First-principles data

Sc2AlB2N5 (space group R3m), at 1.5 GPa | r2SCAN | cell volume per atom 11.1 Å³ per atom
GaInLa (space group P6₃/mmc, No. 194) | PBEsol | cell volume per atom 24.8 Å³ per atom
Rb2ScAlF4Cl4 (space group I4/mmm) | HSE06 | cell volume per atom 21.3 Å³ per atom
ordered Pb₂SnS₁.₅Te₁.₅ (space group P3m1, No. 156) | PET-OMAD-S (machine-learned potential) | cell volume per atom 28.7 Å³ per atom
Pt3Sn (space group Pmmn) | PBEsol | cell volume per atom 16.2 Å³ per atom; vs experimental value: Pt3Sn (Pm-3m): volume = 16.00 Å³/atom (diffraction)
Ga2Te3 (space group Imm2) | MS1 | cell volume per atom 32.8 Å³ per atom
Sr2TeCl2 (space group P-3m1) | rev-vdW-DF2 | cell volume per atom 31.6 Å³ per atom
Ir₂ScHf (space group Fm3̄m, No. 225) | AM05 | cell volume per atom 16.6 Å³ per atom
C₃₁H₁₉N₃ (space group Cc, No. 9), at 3 GPa | rVV10 | cell volume per atom 8.6 Å³ per atom; vs experimental value: C31H19N3 (Cc) at ambient pressure: volume = 10.31 Å³/atom (102 K, diffraction)
ordered Ga₀.₅Al₀.₅P₀.₂₅Sb₀.₇₅ (space group C2, No. 5) | TM | cell volume per atom 26.2 Å³ per atom
ordered Ga₀.₃₇₅Al₀.₆₂₅P₀.₈₇₅As₀.₁₂₅ (space group R3m, No. 160), -1.5% biaxial strain in the (0001) plane | MACE-MPA-0 (machine-learned potential) | cell volume per atom 20.7 Å³ per atom
GeSb2S4 (space group I-4m2) | rev-vdW-DF2 | cell volume per atom 23.2 Å³ per atom
PtCo₆Ge₄ (space group P3m1, No. 156), +3% biaxial strain in the (0001) plane | PET-OMat-S (machine-learned potential) | cell volume per atom 13.6 Å³ per atom
Zn₈Ta₃Hf (space group P3m1, No. 156) | PBEsol | cell volume per atom 14.7 Å³ per atom
AuIn2 (space group Pnma), -1.6% biaxial strain in the (100) plane | PET-OMat-S (machine-learned potential) | cell volume per atom 23.4 Å³ per atom; vs experimental value: unstrained AuIn2 (Fm-3m): volume = 22.91 Å³/atom (diffraction)
Zn₂Pb₃Se₂Te₃ (space group R3m, No. 160) | r2SCAN | cell volume per atom 30.1 Å³ per atom